Hf₂ZrTi₂N₅ [R3̄m, No. 166] / PBEsol / density of states within about 0.4 eV of the Fermi level 0.357 states/eV per atom
TaTi₂C₂Si [P6̄m2, No. 187], tungsten replacing titanium (WTi) (6-fold site), 25% W / LDA / density of states within about 0.4 eV of the Fermi level 0.372 states/eV per atom
Bi2RuFeO6 [R3], neutral Bi vacancy (site 1 of 2), 30-atom cell / PBE (remark: not the ground state; doubtful) / density of states within about 0.4 eV of the Fermi level 0.513 states/eV per atom / spin polarisation near the Fermi level 11.63 % / net spin moment of the cell 8.714 μB / largest spin moment on one atom 3.552 μB
fcc cobalt / LAK / density of states within about 0.4 eV of the Fermi level 0.582 states/eV per atom / spin polarisation near the Fermi level -63.37 % / largest spin moment on one atom 1.889 μB [observed: Co (cubic close-packed (fcc), nanocrystalline, Fm-3m): ordered moment 1.8 μB (film, 21.6 nm, for Co, 300 K, SQUID magnetometry)]